Computed values

When Fe5Co4Rh [P4/mmm] is calculated with r²SCAN, the magnetic moment per atom is 2.37 μ_B/atom.
When TiFeCo2 [Fm-3m] is calculated with r²SCAN, the crystallographic density Dx is 7.46 g/cm3, the energy relative to competing phases is 7 meV/atom, the cohesive energy (E_coh) is 5.01 eV atom⁻¹ and the density of states at the Fermi level is 0.46 per eV per atom.
When MnRh [Pm-3m] is calculated with r²SCAN, the atomic volume is 14.0 Å^3/atom. In experiments on MnRh (Pm-3m), the volume is 14.20 Å³/atom (diffraction).
We ran HSE06 on Y4Zn2As2O5 [R-3m] and found that its theoretical minimum direct band gap is 1.51 eV.
We ran r²SCAN on TiCo3 [Fm-3m] and found that its ε_misfit for the best simple lattice match to GaAs(111) without symmetry breaking is 2.0 %.
We ran PBE on Mn5Ir2PtTe2 [P4/nmm] and found that its formation energy from the elements is -0.28 eV atom⁻¹.
When B2 NiAl [Pm-3m] is calculated with r²SCAN, the atomic volume is 11.7 Å^3/atom. Experimentally, it has a volume of 11.96 Å³/atom (diffraction).
We ran r²SCAN on BaFeO2F [P4/mmm] and found that its theoretical band gap Eg is 1.05 eV.